Simulation summary

compound	space group	system	functional	remark	result	measured
BiFeO3	R3c, #161	-	AM05	not the ground state	electronic density of states near the Fermi level (within about 0.2 eV) 0.599 states/eV per atom; spin polarisation in the vicinity of the Fermi level -58.24 %; max. atomic spin moment m_s 2.698 Bohr magnetons	ordered moment = 3.9 μB (for Fe, give or take 0.2, including the spin that spreads onto neighbouring oxygen, at 5 K, by inelastic neutron scattering, on a single crystal)
CoNi4Cu3	P2/m	-1% biaxial strain in the (001) plane	PBEsol+DMFT	-	largest long-lived d-shell local moment in the paramagnetic state 1.153 Bohr magnetons; largest instantaneous d-shell moment m_inst 1.672 Bohr magnetons; quasi-particle mass in units of the bare band mass 2.474	-
Ta5W4Al	P4/mmm	-	SevenNet-l3i5 (machine-learned potential)	-	V/N 17.0 Å³/atom	-
Ta2RuPt	Cmmm, #65	-	r2SCAN	-	V/N 16.0 Å³/atom	-
ScBi4Se7	P-3m1, #164	-	HSE06	-	electronic density of states near the Fermi level (within about 0.4 eV) 0.416 states/eV per atom	-
MnPd	P4/mmm, #123	under uniaxial strain of +0.75% in the [001] direction	PBEsol	-	electronic density of states near the Fermi level (within about 0.4 eV) 0.532 states/eV per atom; max. atomic spin moment m_s 3.659 Bohr magnetons; E(ε) − E(0) 0.304 meV atom⁻¹; uniaxial stress (+ tensile, − compressive) 0.914 GPa	unstrained MnPd (CuAuI type, P4/mmm): ordered moment = 4.4 μB (for Mn, 298 K, neutron diffraction)
Au5PbGe	P4/mmm, #123	-	MACE-MPA-0 (machine-learned potential)	-	V/N 20.6 Å³/atom	-
Co3Zn2B2	Cmmm, #65	FM spin arrangement	PBEsol	-	net spin moment 0.17 μ_B/atom	-
Cu2AgInTiSe4	P-42m, #111	-	HSE06	-	V/N 26.0 Å³/atom	-
RuO4	C2/c	+0.75% uniaxial strain along [100]	r2SCAN+D3(BJ)	-	V/N 14.6 Å³/atom	-
C8H16N2O8S2	P-1	-	MVS	-	theoretical smallest valence-to-conduction band gap at the same k-point 4.013 eV	-
BeMg4S5	R3m	-	PET-OMat-S (machine-learned potential)	without LO-TO splitting	top zone-centre optical mode 592 cm⁻¹	-
LaScOS2	P4/nmm, #129	-	r2SCAN	-	ρ 4.305 g/cc; mean nearest-neighbour distance 2.408 Å; unit cell dimension a 3.899 Å; c lattice constant 13.40 Å; first-shell ⟨d⟩ at the S site 2.686 Å	-
Nb3IrPdIn3	P-6, #174	-	PBEsol	-	electronic density of states near the Fermi level (within about 0.2 eV) 0.683 states/eV per atom	-
Rb4NaLiB2P4	Cm	-	PBEsol	-	strong optical absorption onset E_onset at 10 μm⁻¹ 2.203 eV; R at 589 nm 29.39 %; refractive index at 589 nm 3.355; extinction coefficient at 589 nm 0.200; refractive index at 193 nm 1.595; extinction coefficient at 193 nm 1.452	-
C7H4BrNSe	P21, #4	-	HSE06+BSE	-	binding energy E_b of the lowest-energy direct exciton 0.810 eV; lowest optically allowed excitonic transition energy 2.391 eV	-